Computed values

Al2CuAg in P-6m2, hexagonal (under biaxial strain of +1% in the (10-10) plane) was studied in DFT-LDA, where its density of states within about 0.2 eV of the Fermi energy equals 0.253 states/eV per atom.
Within DFT (PBEsol), FeMnPdNi in Pmmm (on the lattice of FePtPdNi) is found to have a density of states within about 0.2 eV of the Fermi energy of 1.050 states/eV per atom, an average vF of 3.122 10⁵ m/s, a spin polarization ratio near the Fermi energy of -46.01 % and a highest spin moment of any atom of 3.382 μB.
CrPbO3 in Pm-3m, cubic (in the unit cell of PbVO3) was studied in DFT (PBE), where its density of states within about 0.2 eV of the Fermi energy equals 0.604 states/eV per atom, its spin polarization ratio near the Fermi energy equals 100 % and its highest spin moment of any atom equals 1.953 μB. Experimentally, unstrained CrPbO3 (cubic perovskite, Pm-3m) has an ordered moment of 2.1 μB (for Cr).
Within DFT (PBEsol), ThSi in P63/mmc (started as NiAs type) is found to have a density of states within about 0.2 eV of the Fermi energy of 0.881 states/eV per atom, an average vF of 3.731 10⁵ m/s, a shear modulus (VRH average) of 25.61 GPa, a Hill-averaged Young's modulus of 69.29 GPa, an energy relative to the Pnma phase of 406.9 meV/atom and a VRH Poisson's ratio of 0.353.
SnAuLi2 in F-43m, cubic was studied in DFT (PBE), where its density of states within about 0.2 eV of the Fermi energy equals 0.250 states/eV per atom and its average vF equals 10.55 10⁵ m/s.
RhNaO2 in R-3m, rhombohedral was studied in DFT (r2SCAN) (remark: doubtful), where its density of states within about 0.2 eV of the Fermi energy equals 0.110 states/eV per atom.
titanium monoselenide in P63/mmc, hexagonal was studied in DFT (PBEsol), where its density of states within about 0.2 eV of the Fermi energy equals 0.568 states/eV per atom.
fct iron platinum (under biaxial strain of +1.6% in the (001) plane) was studied in DFT-LDA, where its density of states within about 0.2 eV of the Fermi energy equals 0.748 states/eV per atom, its average vF equals 4.380 10⁵ m/s, its spin polarization ratio near the Fermi energy equals -41.22 % and its highest spin moment of any atom equals 2.888 μB. In experiments on FePt (P4/mmm), the ordered moment is 2.8 μB (for Fe, by neutron diffraction, on a bulk sample).
Cu6MoZr in Pmm2, orthorhombic was studied in PW91, where its density of states within about 0.2 eV of the Fermi energy equals 0.428 states/eV per atom.
Within DFT (PBEsol), Ga2NAs in R3m, rhombohedral is found to have a density of states within about 0.2 eV of the Fermi energy of 0.129 states/eV per atom.
Within DFT (PBEsol), stannane in Cmcm, orthorhombic is found to have a density of states within about 0.2 eV of the Fermi energy of 0.142 states/eV per atom.
Within PW91+SOC, a sheet of NiTe (+2.4% biaxial strain in its plane) is found to have a density of states within about 0.2 eV of the Fermi energy of 0.916 states/eV per atom.
Within DFT-LDA, a two-dimensional structure of Fe2SbPSe6 (biaxial strain ε∥ = +6%) is found to have a density of states within about 0.2 eV of the Fermi energy of 0.858 states/eV per atom, a spin polarization ratio near the Fermi energy of -69.74 % and a highest spin moment of any atom of 0.779 μB.
Within rev-vdW-DF2, NbCrS2Se2 in P2/m, monoclinic (-2.4% uniaxial deformation along [010]) is found to have a density of states within about 0.2 eV of the Fermi energy of 0.449 states/eV per atom, a spin polarization ratio near the Fermi energy of 15.65 %, a highest spin moment of any atom of 2.337 μB, an E_strain of 4.496 meV/atom and a uniaxial stress (tension positive) of -2.890 GPa.
Within r2SCAN+rVV10, V2Hf3CN4 in R-3m, rhombohedral is found to have a density of states within about 0.2 eV of the Fermi energy of 0.441 states/eV per atom.
Within DFT (PBEsol), CdGeAs4P2 in P-6m2, hexagonal (at 12 GPa) is found to have a density of states within about 0.2 eV of the Fermi energy of 0.265 states/eV per atom.